When BaSrMo$_2$O$_8$ in I-4m2 is calculated with DFT-HSE06, the calculated energy gap is 5.41 eV. As measured, BaSrMo2O8 (alloy, I41/a) has a band gap of 4.71 eV (nanostructure, UV-visible absorption). We ran DFT-HSE06 on RaSi(PO$_4$)$_2$ in C2/m and found that its calculated energy gap is 7.03 eV.